Computed values

W4S6TeSe (space group P1) | PET-OMat-S+D3(BJ) (machine-learned potential) | formation energy -0.8 eV/atom
indium monophosphide (space group P6_3/mmc, #194) | LDA | density of states within about 0.2 eV of the Fermi energy 0.342 states/eV per atom | Fermi velocity averaged over the Fermi surface 7.122 10⁵ m/s
In2SnC (space group P6_3/mmc, #194) | HISS | calculated energy band gap 0.0 eV
ordered Ta0.5Nb0.5Pd3 (space group P-6m2, #187) | HSE06 | density of states within about 0.2 eV of the Fermi energy 0.384 states/eV per atom
Mn3Fe2Pt (space group P3m1, #156) | HSE06 (remark: not the ground state) | net spin moment 3.1 Bohr magnetons per atom
Co6LiZnGa4 (space group I4/mmm, #139), (100) in-plane biaxial strain of -0.5% | HSE06 | average volume per atom 11 Å3/atom
CoPt7Si2 (space group I4/mmm, #139) | PBEsol | average volume per atom 15 Å3/atom
lithium rubidium molybdate (space group P31c, #159), (0001) in-plane biaxial strain of +1% | HSE06 | out-of-plane strain ε_⊥ for the (0001) orientation -0.500 %
Ti3NbRu3Co (space group P4mm) | PBEsol | density of states within about 0.2 eV of the Fermi energy 0.547 states/eV per atom | spin polarization ratio near the Fermi energy 17.80 % | G_H 89.41 GPa | polycrystalline Young's modulus (Hill) 236.5 GPa | elastic stiffness constant C11 369.5 GPa | elastic stiffness constant C12 127.4 GPa
Cd2HgS3 (space group Cc, #9) | Stillinger-Weber (force field) | G_H 35.18 GPa | polycrystalline Young's modulus (Hill) 89.07 GPa | Poisson's ratio ν_H in the Hill approximation 0.266 | polycrystalline longitudinal elastic wave velocity v_l 4.365 km/s | transverse sound velocity v_t of the polycrystalline aggregate 2.465 km/s | Debye characteristic temperature from elastic data 279.4 K
MgZnSSe (space group Pm, #6), (001) in-plane biaxial strain of +1.6% | HSE06 | calculated energy band gap 3.1 eV
ZrSnSi2O8 (space group I-4, #82), (001) in-plane biaxial strain of +3% | HSE06 | calculated lowest direct band-gap energy E_dir 4.419 eV | median photon energy of the optical transitions 11.03 eV
FeCo6Pt7 (space group C2/m, #12), +3% (001) biaxial strain, out-of-plane dimension fixed | PBEsol | density of states within about 0.4 eV of the Fermi energy 1.167 states/eV per atom | spin polarization ratio near the Fermi energy -60.11 % | maximum local spin moment 3.033 μB | ⟨σ_∥⟩ (tension positive) 14.12 GPa
HfRu4Ge3 (space group Pmmm) | r2SCAN | density of states within about 0.2 eV of the Fermi energy 0.188 states/eV per atom
RhCu4Al5 (space group C2/m, #12), +4.5% (010) biaxial strain, out-of-plane dimension fixed | MS0 | density of states within about 0.2 eV of the Fermi energy 0.298 states/eV per atom
C9H5N (space group P-1, #2), at 2 GPa | r2SCAN+D3(BJ) | lowest q = 0 optical phonon frequency ν_opt (minus sign if imaginary) 41.71 cm⁻¹
silver aluminum ditelluride (space group Fdd2, #43) | MACE-MPA-0 (machine-learned potential) | average volume per atom 32 Å3/atom; vs measured: AgAlTe2 (I-42d): volume = 29.31 Å³/atom (diffraction)
GdSc2ZnN (space group P4/mmm, #123), at 7.5 GPa | PBEsol+SOC | net spin moment 1.5 Bohr magnetons per atom
Sr4Ca4Mg3Ag (space group P1, #1), at 2 GPa | r2SCAN (remark: doubtful: the cells may differ in a second way, such as a distortion that only some of them made, so their differences needn't come from the stated change) | density of states within about 0.4 eV of the Fermi energy 0.878 states/eV per atom
InSnO3 (space group P-31m, #162) | LAK | electron band mass 0.23 m₀
Fe5RhCu2 (space group I4/mmm, #139) | PBEsol | density of states within about 0.2 eV of the Fermi energy 0.919 states/eV per atom | maximum local spin moment 2.588 μB
Ir2CoNiAl4 (space group P4mm) | PET-OMat-S (machine-learned potential) | bulk modulus K 194 GPa
SrCaAs4O8 (space group Cm, #8) | HSE06+D3(BJ) | photon energy at which the absorption coefficient reaches 10 μm⁻¹ 4.977 eV | reflectance at 589 nm 10.37 % | refractive index n (λ = 589 nm) 1.950 | optical constant k at λ = 589 nm 0.000 | refractive index n (λ = 193 nm) 2.190 | optical constant k at λ = 193 nm 0.415
CsKCa2Bi2 (space group P4mm, #99) | LDA (remark: doubtful) | hole eff. mass (directional harmonic avg.) 2.670 m₀
stannous selenide (space group P6_3/mmc, #194) | LDA | bulk modulus K 53 GPa; vs measured: SnSe (Pnma): bulk modulus = 31 GPa (isothermal)
RhPtNiGa (space group F-43m, #216) | PBEsol (remark: without LO-TO splitting) | ω_max(Γ) 216 cm⁻¹
Cd4Hg2SeSTe4 (space group C222), +1% biaxial strain in the (001) plane | HSE06 | calculated energy band gap 0.7 eV
ordered Mg0.5Zn0.5Se (space group P-6m2, #187), uniaxial strain ε = +1% along [0001] | PBEsol (remark: without LO-TO splitting) | ω_max(Γ) 324 cm⁻¹
SbGaS3 (space group R3m, #160) | HSE06+D3 | ρ_calc 4.437 g/cm3 | mean nearest-neighbour distance 2.525 Å | unit cell dimension a 3.693 Å | lattice parameter c 27.35 Å | mean Sb-site bond distance (CN = 6) 2.711 Å
pyrochlore lanthanum zirconium oxide, at 6 GPa | PET-OMAD-S (machine-learned potential) | average volume per atom 14 Å3/atom; vs measured: La2Zr2O7 (Fd-3m) at ambient pressure: volume = 14.26 Å³/atom (diffraction)
AgIrS2 (space group P-3m1) | r2SCAN+D3(BJ) | electron band mass 0.28 m₀
Ba2PtCu (space group R3m, #160) | HISS | average volume per atom 38 Å3/atom